Zr6C2B (P-31m) by HSE12s -> theoretical bandgap energy 0.0 eV
CdSiPSb (I212121), on the lattice of CdSiPAs by B3PW91 -> theoretical smallest direct gap 1.491 eV
HfMo3 (P4/mmm) by r2SCAN -> DOS within ~0.2 eV of EF 0.735 states/eV per atom, Fermi-surface average of vF 6.091 10⁵ m/s, orientationally averaged unscreened plasma frequency 7.551 eV, basal-plane Drude plasma energy ħω_p 7.574 eV, c-axis Drude plasma frequency 7.504 eV, ⟨ρλ⟩ (orientational average) 6.888 10⁻¹⁶ Ω m²
ZnSn (Pm-3m) by HSE03 -> DOS within ~0.2 eV of EF 0.418 states/eV per atom, Fermi-surface average of vF 14.77 10⁵ m/s
Cd₂NSnY (P4/mmm) by HSE06 -> DOS within ~0.2 eV of EF 0.179 states/eV per atom
CaCuLaRu (Amm2) by HSE06 -> E_f -0.1 eV per atom
Al₃Ru₄Si (Pmmm) by PET-OMat-S (machine-learned potential) -> K0 211 GPa
2H-carborundum, shear strain of +1.5% between the [11̄00] and [0001] directions by r2SCAN -> strain energy Es 1.202 meV atom⁻¹, shear stress 2.487 GPa
AsB₅N₃P (Imm2), +1.5% isotropic strain within the (100) plane by r2SCAN -> a-axis lattice constant 2.852 angstrom, b-axis length 2.920 angstrom, lattice constant c 20.54 angstrom, crystallographic density Dx 3.922 g/cc, mean NN distance 1.738 angstrom, minimum first-shell coordination distance d_min of As 1.950 angstrom
rhombohedral antimony tritelluride, +1.6% strain along the [11̄00] axis, no transverse cell relaxation by rVV10 (remark: without LO-TO splitting) -> highest-frequency Γ mode without LO–TO splitting 152 cm^-1; vs observed: unstrained Sb2Te3 (rhombohedral, R-3m): highest zone-centre phonon = 165 cm⁻¹ (Raman spectroscopy)
LuRb₂S₄Sc (P3̄m1) by PBEsol (remark: without LO-TO splitting) -> highest-frequency Γ mode without LO–TO splitting 337 cm^-1
wurtz-stannite Ag₂CdS₄Si by PBEsol+D3(BJ) -> average volume per atom 21 Å³ per atom
IrLaOSi (P4/nmm) by LAK -> average volume per atom 17 Å³ per atom
CaCuLaNi (Amm2), -1.5% uniaxial strain parallel to [001] by PET-OMAD-S (machine-learned potential) (remark: doubtful: it relaxed to a cell whose proportions differ from the given one's by over 8%) -> average volume per atom 22 Å³ per atom
ZnLi2SiS4 (Pmn21) by PBEsol -> electron effective mass 0.30 m_0
ordered Ca₀.₅Sr₀.₅F (C2/m) by PET-MAD-S 1.6 (machine-learned potential) -> average volume per atom 22 Å³ per atom